First-principles data

Formula	Symmetry	Case	Method	Volume [A^3/atom]	experiment
AlIrSrTi	F-43m, #216	-	N12	17.9	-
NaCu2AsSe4	P-42m	-	AM05	23.8	-
As2In3Sb	P-3m1, #164	uniaxial strain ε = -2.4% along [0001]	PET-OMat-S (machine-learned potential)	25.3	-
As2Ga3N	I-4m2, #119	+1.6% (001) biaxial strain	r²SCAN	18.7	-
Au2CdZn	P4/mmm	-	GGA-PBEsol	16.7	-
C5H10N2O5	C2/c	-	rVV10	8.6	volume = 8.90 Å³/atom (150 K, diffraction)
Ba2NiPtSe6	P-3m1, #164	-	PET-OMAD-S (machine-learned potential)	24.3	-
AgAlSiO4	I-4	-	GGA-PBEsol	13.4	-
Br6GeSbTl	P312, #149	-	PET-OMAD-S (machine-learned potential)	34.9	-
F3Kr	P21/c, #14	pressurized to 0.5 GPa	HSE06+D3(BJ)	16.8	-
AlClSe	Pmmn, #59	-	r2SCAN+D3(BJ)	21.4	-
Mo3NbSSe7	Pm, #6	-	vdW-DF2	23.4	-